Computed values

* Li<sub>2</sub>ZrWO<sub>6</sub> (R3): Boltzmann equation in the hybrid HSE06 off-diagonal fraction κ<sub>OD</sub>/κ<sub>L</sub> at 300 K from phonon Boltzmann transport at the HSE06 level 12.38 %, HSE06 Boltzmann-transport lattice thermal conductivity anisotropy (highest/lowest direction) at 300 K 1.27, lowest principal lattice thermal conductivity (LTC) at 300 K from an HSE06 phonon BTE calculation 3.54 W/mK, average phonon broadening relative to mode frequency at 300 K from the BTE with the HSE06 hybrid functional 3.48 %, HSE06-BTE ⟨κ<sub>l</sub>⟩ at 300 K 3.86 W/mK, HSE06 mean lattice thermal conductivity κ<sub>lat</sub> at 300 K including boundary scattering in 20 nm grains 2.3 W/mK
* Ti<sub>2</sub>Si (I4/mcm): r2SCAN, Reuss's bound at 300 K r2SCAN-calculated K<sub>Reuss</sub> at 300 K 143.9 GPa
* MgZn<sub>3</sub>Te<sub>4</sub> (I-42m): r2SCAN+rVV10 density 5.16 g cm⁻³, energy above the convex hull of competing phases 14 meV per atom, cohesive energy per atom 2.75 eV per atom
* MgTa<sub>2</sub>O<sub>6</sub> (P4<sub>2</sub>/mnm): r²SCAN density 7.81 g cm⁻³, energy above the convex hull of competing phases 6 meV per atom, cohesive energy per atom 6.99 eV per atom
* MgHgSnSiP<sub>4</sub> (I-4): r2SCANh calculated E<sub>gap</sub> 2.06 eV
* Pd<sub>3</sub>Te<sub>2</sub>Se<sub>6</sub> (R-3): r²SCAN principal plasma energy ratio ħω_p,mid/ħω_p,max 1, flat-surface solar absorptance 51 %, visible light transmittance of a film 200 nm thick 0.00 %, negative of the ratio of the real to the imaginary part of the permittivity at 555 nm 0.00, reflectivity at 555 nm 44 %, reflectivity difference ΔR between polarisations at λ = 555 nm 8 points
* La<sub>2</sub>AlTe (Cmcm): r²SCAN V/N 32.5 Å^3/atom
* Zr<sub>2</sub>Zn (I4/mmm): phonons alone in r2SCAN, at 300 K electron MFP at 300 K from r²SCAN 2.5 nm
* Li<sub>5</sub>Fe<sub>7</sub>O<sub>12</sub> (C2): r2SCAN+U calculated E<sub>g</sub> (direct) 1.28 eV
* TiNiSb (F-43m): r²SCAN shear modulus G 66 GPa, Young modulus 169 GPa
* CaNi3Al2 (P6/mmm): r²SCAN shear modulus G 72 GPa, Young modulus 178 GPa
* Er<sub>2</sub>Pt<sub>2</sub>O<sub>7</sub> (Fd-3m): HSE (remark: 4f levels left out) calculated E<sub>g</sub> (direct) 3.73 eV
* NdBiO<sub>2</sub>Br<sub>2</sub> (P4mm): r²SCAN density 7.00 g cm⁻³, energy above the convex hull of competing phases 5 meV per atom
* CdGa4Bi4S (R3m): r2SCAN+rVV10 density 6.91 g cm⁻³, cohesive energy per atom 2.79 eV per atom, electronic DOS g(E<sub>F</sub>) 0.02 per eV per atom
* Ga<sub>2</sub>TiO<sub>5</sub> (Pnma): DD-r2SCANH with spin-orbit coupling calculated E<sub>gap</sub> 4.73 eV
* wurtzite GaP (P63mc): G0W0@r2SCAN onset energy of fast electron-initiated impact ionization (G0W0) 5.75 eV, calculated G0W0 quasiparticle gap used in the ionisation rate calculation 2.28 eV, onset energy of fast impact ionization for holes (G0W0) 5.5 eV, G0W0 electron lifetime at 15 eV above the CBM 0.51 fs [expt.: GaP (P63mc): band gap 2.19 eV (nanostructure, film, 10 K, photoluminescence excitation)]